Computed values

Calculations on rhombohedral stannous telluride with r2SCAN+rVV10 yield an enthalpy of formation of -0.28 eV per atom. Measurements on SnTe (Fm-3m) find a formation enthalpy of -15.04 kcal/mol.
With HSE06, we obtain for rhombohedral Y3AlO6 (R-3) an enthalpy of formation of -3.54 eV per atom.
With r2SCAN, we obtain for trigonal K2Ca2Ge2O7 (P-31m) an enthalpy of formation of -2.40 eV per atom.
Calculations on orthorhombic Ta8B11 (Imm2) with r2SCAN yield an enthalpy of formation of -0.80 eV per atom.
With r2SCAN+D4, we obtain for orthorhombic chlorine nitrate (NO3Cl) (P212121) an enthalpy of formation of -0.12 eV per atom.
Calculations on ScSn2 (I41/amd) with r2SCAN yield an enthalpy of formation of -0.47 eV per atom.
With PBEsol, we obtain for tetragonal La2ZnSnBi3 (P-4m2) an enthalpy of formation of -0.63 eV per atom.
Calculations on hexagonal octalithium silicate (Li8SiO6) (P63cm) with r2SCAN yield an enthalpy of formation of -2.33 eV per atom.
Calculations on ScAlO3 (R3c) with r2SCAN yield an enthalpy of formation of -3.54 eV per atom.
Calculations on trigonal Mg2Al2S5 (P-3m1) with HSE06 yield an enthalpy of formation of -1.38 eV per atom.
With PBEsol, we obtain for MnP-type nickel monosilicide an enthalpy of formation of -0.59 eV per atom. Experimentally, it has a formation enthalpy of -86.3 kJ/mol, or -0.447 eV/atom.
With r2SCAN, we obtain for Sc2MgN (Pmmn) an enthalpy of formation of -1.09 eV per atom.
Calculations on tetragonal La5SbTe4 (I4/m) with r2SCAN+rVV10 yield an enthalpy of formation of -1.80 eV per atom.
Calculations on orthorhombic Sr2Si5N8 (Pmn21) with r2SCAN+rVV10 yield an enthalpy of formation of -1.46 eV per atom.
Calculations on monoclinic CaCu2V2O8 (P21/c) with r2SCAN+U yield an enthalpy of formation of -2.10 eV per atom.
With r2SCAN, we obtain for tetragonal RuPt3 (P4/nmm) an enthalpy of formation of -0.02 eV per atom.
With r2SCAN, we obtain for tetragonal ScPd5Sb (P4/mmm) an enthalpy of formation of -0.71 eV per atom.
With r2SCAN+U, we obtain for Bi2FeGaO6 (P1) an enthalpy of formation of -1.64 eV per atom.
Calculations on Lu2Se (P63/mmc) with optB86b-vdW yield an enthalpy of formation of -1.02 eV per atom.
With HSE06, we obtain for orthorhombic KCuSc2Se4 (Cmcm) an enthalpy of formation of -1.55 eV per atom.
Calculations on orthorhombic MgPt3O6 (Cmmm) with r2SCAN+U yield an enthalpy of formation of -1.22 eV per atom.
With HSE06+D3, we obtain for CdI2-type germanium(II) iodide (P-3m1) an enthalpy of formation of -0.32 eV per atom. Measurements on GeI2 (P-3m1) find a formation enthalpy of -0.2689 eV/atom (powder, 298 K, solution calorimetry).
With r2SCAN, we obtain for monoclinic Mn7F16 (C2/m) an enthalpy of formation of -2.86 eV per atom.
With r2SCAN, we obtain for tetragonal LaIrGe3 (I4mm) an enthalpy of formation of -0.77 eV per atom.